Simulation summary

formula  space group  case  method  remark  result  lab value
GaSb (gallium antimonide)  -  -  LAK  -  volume 30.6 Å³ per atom  -
Li5F3Cl2  R-3m  at a pressure of 6 GPa  r²SCAN  -  lattice constant a 3.105 Å; lattice constant c 36.92 Å; density 2.627 g/cm³; mean distance to the nearest neighbour 2.128 Å; shortest distance from Cl to its first shell of neighbours 2.345 Å; longest distance from Cl to its first shell of neighbours 2.345 Å  -
SiO2 (silica)  Pna21  -  PBEsol  -  calculated band gap 5.67 eV  SiO2 (amorphous, fused silica): band gap 9.0 eV (298 K)
PtPd5Si3  Amm2  +1.5% uniaxial strain along [001]  SevenNet-0 (machine-learned potential)  -  energy relative to the unstrained cell 0.667 meV/atom; uniaxial stress, positive in tension 0.975 GPa  -
c-boron nitride  -  -  MS2  -  calculated smallest direct gap 9.834 eV  BN (hexagonal (h-BN), P63/mmc): smallest direct gap 6.45 eV (film, doped, 300 K, photocurrent excitation spectroscopy)
GaTe (gallium telluride)  -  two-dimensional crystal  LDA  doubtful: the result may have an error that comes from the set-up or the analysis  electron effective mass 0.27 electron masses  -
ReWSe4  P-6m2  -  LDA  -  magnetic moment 0.00 μB per atom  -
ZnHg2CdTe4  Pmm2  under uniaxial strain of +1.2% in the [001] direction  MACE-MPA-0+D3(BJ) (machine-learned potential)  -  volume 33.5 Å³ per atom  -
cubic barium titanate  Pm-3m  -  PBEsol  -  formation energy -3.18 eV per atom  BaTiO3 (P4mm): formation enthalpy -1659.8 kJ/mol (298 K)
Ta2NbV2C5  Immm  under uniaxial strain of +2.4% in the [010] direction  MACE-MPA-0 (machine-learned potential)  -  energy relative to the unstrained cell 10.39 meV/atom; uniaxial stress, positive in tension 12.80 GPa  -
2H-SiGe  -  +3.6% equibiaxial strain in (0001)  GFN1-xTB (tight binding)  -  lowest optical phonon at the zone centre (negative if imaginary) 64.59 cm⁻¹  -
Ni3FeB4  Cm  -  PBE  -  magnetic moment 0.08 μB per atom  -
Ta2NbMoSe8  Imm2  +3.6% biaxial strain in the (010) plane, other dimensions held  PBE+D3(BJ)  -  mean distance to the nearest neighbour 2.598 Å; shortest distance from Mo to its first shell of neighbours 2.569 Å; longest distance from Mo to its first shell of neighbours 2.578 Å  -
CdCl2-type cobalt chloride  -  -  vdW-DF-C09  without LO-TO splitting  highest zone-center phonon 273 cm⁻¹  -
Sn3GeSe4  Imma  -  HSE06  doubtful: it includes the strain energy of another functional's geometry  energy relative to the P4/mmm order -65.52 meV/atom  -
GaAl2B3N6  Cm  -  PBE+D3(BJ)  -  hole mass (harmonic mean over directions) 0.797 m_e  -
Pt2AgNi  R-3m  -  EAM (force field)  -  shear modulus (Hill average) 54.03 GPa; Young's modulus (Hill average) 148.0 GPa; elastic constant C11 320.9 GPa; elastic constant C12 179.8 GPa; elastic constant C13 130.9 GPa; elastic constant C33 226.1 GPa  -
cesium silver antimony chloride double perovskite  -  -  PET-MAD-S 1.6+D3(BJ) (machine-learned potential)  -  volume 30.2 Å³ per atom  volume 30.32 Å³/atom (213 K, diffraction)
NbHf2TiO8  P2  under uniaxial strain of +0.75% in the [010] direction  PBEsol  doubtful: the average over energy may be far from the value at the Fermi level itself, and can even change the other way  density of states within about 0.4 eV of the Fermi level 0.328 states/eV per atom; spin polarisation near the Fermi level 52.76 %  -
NiPtCo2Si4  Pm  +4.5% [100]/[010] shear strain  MACE-MPA-0 (machine-learned potential)  -  energy relative to the unstrained cell 8.653 meV/atom; shear stress 4.816 GPa  -
ZrTiO4  I-4m2  -2% biaxial strain in the (001) plane  rigid-ion Morse (force field)  -  energy relative to the unstrained cell 13.52 meV/atom; mean in-plane stress, positive in tension -8.459 GPa  -
PbCoAg2  Fm-3m  -  PBE  not the ground state  formation energy 0.51 eV per atom  -
ferroelectric LiNbO3  R3c  -  mBJ  -  calculated smallest direct gap 4.264 eV  smallest direct gap 4.0 eV (single crystal, 298 K, direct transition)
YGe2SbTe5  P3m1  under uniaxial strain of +0.8% in the [0001] direction  HSE06@PBE  -  calculated band gap 0.78 eV  -